rev-vdW-DF2 run on InGaSe₂Te in P3m1 finished: volume = 26 A^3/atom
r²SCAN run on Li₂TaNbO₆ in C2, (100) in-plane biaxial strain of +2% (remark: doubtful) finished: electron effective mass m* = 3.16 m_0
GGA-PBEsol run on HfZr₃O₈ in P4̄2m, (001) in-plane biaxial strain of +1% finished: total (electronic + ionic) dielectric constant = 78
RPBE run on ZrV₃Si₄ in Pm finished: computed band gap = 0.0 eV
GGA-PBE run on GaScO3 in C2/m finished: crystallographic density D_x = 4.433 g/cm³, average distance from each atom to its closest neighbor = 1.909 angstrom, a = 12.98 angstrom, b = 3.198 angstrom, c-axis lattice parameter = 6.013 angstrom, β (conventional cell) = 102.4 deg
r²SCAN run on MnFeCoNi in P4mm, at the lattice parameters of MnFePdNi finished: electronic DOS in a window of about ±0.2 eV centered on the Fermi energy = 1.106 states/eV per atom, mean magnitude of the group velocity on the Fermi surface = 1.969 10⁵ m/s, degree of spin polarisation around E_F = -30.69 %, largest on-site spin moment = 3.878 μ_B
PET-OMAD-S (machine-learned potential) run on matlockite (PbFCl), -1.5% [001] uniaxial strain finished: E(ε) − E(0) = 0.548 meV atom⁻¹, tension-positive uniaxial stress = -0.592 GPa
SevenNet-0 (machine-learned potential) run on InAl3P2As2 in Pm, +2.4% biaxial strain in the (001) plane finished: E(ε) − E(0) = 10.87 meV atom⁻¹, average in-plane normal stress (+ tensile, − compressive) = 3.022 GPa
GGA-PBE run on InGaSc₂N₄ in P4̄2m finished: C33 = 178.2 GPa, C44 = 64.17 GPa
GGA-PBEsol run on SnGe₇ in R3m, (0001) in-plane biaxial strain of -1.5% finished: volume = 24 A^3/atom
WC run on WMoN2 in Pmm2, -1.5% uniaxial strain along [100] finished: computed band gap = 0.0 eV
optB88-vdW run on ZrPtSe₄ in P3̄m1 finished: electronic DOS in a window of about ±0.2 eV centered on the Fermi energy = 0.112 states/eV per atom
r²SCAN run on ZnHgSeTe in P3m1 finished: volume = 29 A^3/atom
GGA-PBEsol run on FeRh₂Ni in P6̄m2, at the lattice parameters of FeCo₂Ni finished: net magnetization = 0.4 μB/atom
GFN1-xTB (tight binding) run on 2H-WSe₂, (0001) in-plane biaxial strain of +2.4% (remark: without LO-TO splitting) finished: highest phonon wavenumber at q = 0 (without LO–TO splitting) = 301 cm^-1; vs expt.: unstrained WSe2 (P63/mmc): highest zone-centre phonon 310 cm⁻¹ (resonant Raman scattering)
GGA-PBEsol run on In2Ga3AlAs6 in Cm, +1% biaxial strain in the (001) plane finished: E(ε) − E(0) = 1.698 meV atom⁻¹, average in-plane normal stress (+ tensile, − compressive) = 1.104 GPa
revPBE run on L12 Pt₃Fe in Pm3̄m (remark: not the ground state) finished: net magnetization = 1.1 μB/atom; vs expt.: Pt3Fe (disordered, Fm-3m): saturation moment per atom 1 μB (disordered by plastic deformation, 24.9 at.% Fe)
GGA-PBEsol run on MgHgIn₄S₈ in F4̄3m, (110) in-plane biaxial strain of +1.5% finished: electron effective mass m* = 0.09 m_0
GGA-PBE run on BaMnSb₂ in I4/mmm, +0.75% [110] uniaxial strain finished: avg. transverse strain ε_T = -0.181 %
PBE+U run on BaFe7O9 in Pmm2 finished: ΔH_f = -1.5 eV per atom
PET-OMAD-S (machine-learned potential) run on GeC₃ in P4̄m2 finished: VRH shear modulus G = 222.7 GPa, Hill Young's modulus E_H = 520.9 GPa, C11 = 587.4 GPa, C12 = 46.46 GPa, C13 = 118.0 GPa, C33 = 637.2 GPa
PBE0@PBE run on MgHg3S4 in Amm2 finished: computed band gap = 1.7 eV
MACE-MPA-0 (machine-learned potential) run on Mg₂Co₃Fe₃C₂ in P4̄m2 finished: bulk modulus B_0 = 166 GPa
DFT-LDA run on MoPtS₃Se in Pm finished: computed band gap = 0.0 eV